formula  space group  case  method  remark  result  observed
SrPdFeGe2  F222  -  r2SCAN  -  net moment 0.61 μB per atom  -
GaFeN₈  P1̄, triclinic  -  PBEsol  doubtful: two programs disagree under PBEsol  energy of mixing from FeN4 and GaN4 in the P-1 structure 95.91 meV/atom  -
Ag₂O₃  Fdd2, orthorhombic  -  MACE-MPA-0 (machine-learned potential)  -  volume 13.4 Å³ per atom  volume = 12.36 Å³/atom (diffraction)
YZn₂Ge  P4/mmm, tetragonal  (001) in-plane biaxial strain of +2.4%  PET-OMAD-S (machine-learned potential)  -  energy relative to the unstrained cell 10.11 meV/atom; mean in-plane stress, positive in tension 3.480 GPa  -